{"compound": "Hg15Cd16ZnO32", "space_group": "C2/m, monoclinic", "method": "r2SCANh", "atomic volume [Å^3/atom]": 15.8}
{"compound": "Mn2FeReO6", "space_group": "P21/c", "method": "r2SCAN+U", "atomic volume [Å^3/atom]": 10.8}
{"compound": "Ba8MgZn7As8F8", "space_group": "I-4m2, tetragonal", "method": "r2SCANh", "atomic volume [Å^3/atom]": 21.6}
{"compound": "ScV2O6", "space_group": "C2/m", "method": "r2SCAN+U", "atomic volume [Å^3/atom]": 10.8}
{"compound": "BaGd2MgO5", "space_group": "Immm, orthorhombic", "method": "r2SCAN meta-GGA", "atomic volume [Å^3/atom]": 14.2}
{"compound": "ScInTe3", "space_group": "Cmc2_1, orthorhombic", "method": "r2SCAN meta-GGA", "atomic volume [Å^3/atom]": 34.4}
{"compound": "Lu2MgTe4", "space_group": "Fd-3m, cubic", "method": "r2SCAN meta-GGA", "atomic volume [Å^3/atom]": 33.9}
{"compound": "Pd2PtBi", "space_group": "Pmma, orthorhombic", "method": "r2SCAN meta-GGA", "atomic volume [Å^3/atom]": 17.5}
{"compound": "La4Pd8Au16H", "space_group": "P4/mmm, tetragonal", "system": "no spin", "method": "r2SCAN meta-GGA", "atomic volume [Å^3/atom]": 18.6}
{"compound": "BaZn(SeO3)2", "space_group": "P2_1/c, monoclinic", "method": "r2SCAN meta-GGA", "atomic volume [Å^3/atom]": 16.4}
{"compound": "UPd2Al3", "space_group": "P6/mmm, hexagonal", "method": "r2SCAN meta-GGA", "atomic volume [Å^3/atom]": 17.7}
{"compound": "Li2MgPb", "space_group": "Fm-3m, cubic", "expt.": "volume = 19.49 Å³/atom (diffraction)", "method": "DFT (PBEsol)", "atomic volume [Å^3/atom]": 19.1}
{"compound": "Tl3BO3", "space_group": "P6_3/m, hexagonal", "expt.": "volume = 20.09 Å³/atom (diffraction)", "method": "r2SCAN meta-GGA", "atomic volume [Å^3/atom]": 20.1}
{"compound": "Hf7Ti(CN2)16", "space_group": "C2, monoclinic", "method": "r2SCANh", "atomic volume [Å^3/atom]": 15.8}
{"compound": "LiAgF2", "space_group": "R-3m", "method": "r2SCAN meta-GGA", "atomic volume [Å^3/atom]": 11.8}
{"compound": "LiRu3Al4", "space_group": "Pmmm, orthorhombic", "method": "DFT-LDA", "atomic volume [Å^3/atom]": 13.0}
{"compound": "Y7CdIn8Te16", "space_group": "R-3m, rhombohedral", "method": "HSEsol", "atomic volume [Å^3/atom]": 32.0}
{"compound": "ZrBi", "space_group": "Cmcm, orthorhombic", "expt.": "volume = 24.80 Å³/atom (293 K, diffraction)", "method": "r2SCAN meta-GGA", "atomic volume [Å^3/atom]": 25.4}
{"compound": "murdochite-type Ni6MnO8", "space_group": "Fm-3m", "expt.": "volume = 9.60 Å³/atom (diffraction)", "method": "r2SCAN+U", "atomic volume [Å^3/atom]": 9.7}
{"compound": "Ni7MnO16", "space_group": "P-3m1, trigonal", "method": "r2SCAN+U+rVV10", "atomic volume [Å^3/atom]": 9.7}
{"compound": "Sr3WO6", "space_group": "P21/c", "method": "HSE06 hybrid DFT", "atomic volume [Å^3/atom]": 14.7}
{"compound": "Ca2Eu2In2N", "space_group": "I41/amd", "method": "r2SCAN meta-GGA", "atomic volume [Å^3/atom]": 25.8}
{"compound": "La2ZnO4", "space_group": "Pnma, orthorhombic", "method": "r2SCAN+D4", "atomic volume [Å^3/atom]": 17.1}
{"compound": "Cu2HgSnSe4", "space_group": "I-4, tetragonal", "expt.": "Cu2HgSnSe4 (I-42m): volume = 24.25 Å³/atom (diffraction)", "method": "r2SCAN+rVV10", "atomic volume [Å^3/atom]": 24.3}
{"compound": "AgCu2AsTe4", "space_group": "I-42m, tetragonal", "method": "r2SCAN meta-GGA", "atomic volume [Å^3/atom]": 28.0}
{"compound": "MgAu2Ga", "space_group": "P6_3/mmc, hexagonal", "expt.": "volume = 17.91 Å³/atom (297 K, diffraction)", "method": "r2SCAN+rVV10", "atomic volume [Å^3/atom]": 17.9}
{"compound": "Zn2SnSiN4", "space_group": "Pc", "method": "r2SCAN meta-GGA", "atomic volume [Å^3/atom]": 11.8}
{"compound": "BaYPd8B2", "space_group": "P6/mmm, hexagonal", "method": "r2SCAN meta-GGA", "atomic volume [Å^3/atom]": 16.6}
{"compound": "CdAl4Sb4S", "space_group": "I-4, tetragonal", "method": "HSE06+D3", "atomic volume [Å^3/atom]": 26.8}
{"compound": "W2Al", "space_group": "I4/mcm, tetragonal", "system": "no spin", "method": "r2SCAN meta-GGA", "atomic volume [Å^3/atom]": 15.2}
{"compound": "Mg3Nb6O11", "space_group": "P-3m1, trigonal", "expt.": "volume = 11.80 Å³/atom (diffraction)", "method": "r2SCAN+rVV10", "atomic volume [Å^3/atom]": 11.8}
{"compound": "Ag16In15TaTe24Se8", "space_group": "P1, triclinic", "method": "r2SCAN+rVV10", "atomic volume [Å^3/atom]": 31.8}